{"compound": "Ba2Cd2Au4ZnAg", "space_group": "C222", "method": "r2SCAN", "average volume per atom [Å³ per atom]": 24.7}
{"compound": "MgZrZn2", "space_group": "Amm2", "method": "r2SCAN", "average volume per atom [Å³ per atom]": 18.0}
{"compound": "MgCa2F6", "space_group": "P-31m", "system": "[0001] axis strained uniaxially by +3%", "method": "PET-OMat-S (machine-learned potential)", "average volume per atom [Å³ per atom]": 14.2}
{"compound": "PdNi4", "space_group": "I4/m", "method": "HSE06", "remark": "doubtful: it relaxed to a cell whose proportions differ from the given one's by over 8%", "average volume per atom [Å³ per atom]": 12.3}
{"compound": "KZn2Cd2As3", "space_group": "R-3m", "method": "r2SCAN", "average volume per atom [Å³ per atom]": 24.4}
{"compound": "ZnPdPtSi2", "space_group": "C2", "method": "HSE06", "average volume per atom [Å³ per atom]": 16.0}
{"compound": "TaMn3Ge2C2", "space_group": "P3m1", "method": "BEEF-vdW", "average volume per atom [Å³ per atom]": 12.1}
{"compound": "MgZnSe2", "space_group": "R-3m", "system": "(0001) plane strained biaxially by -2%", "method": "r2SCAN", "average volume per atom [Å³ per atom]": 19.1}
{"compound": "Sr2WO5", "space_group": "C2/c", "method": "LDA", "average volume per atom [Å³ per atom]": 14.0}
{"compound": "zircon-type scandium vanadate", "method": "r2SCAN+D3(BJ)-ATM", "average volume per atom [Å³ per atom]": 11.6, "experiment": "volume 11.72 Å³/atom (diffraction)"}
{"compound": "Ge2SiC", "space_group": "P-4m2", "system": "pressure: 3 GPa", "method": "GFN1-xTB (tight binding)", "average volume per atom [Å³ per atom]": 17.4}
{"compound": "Zr6ScGa2N3", "space_group": "C2/m", "method": "r2SCAN", "average volume per atom [Å³ per atom]": 16.7}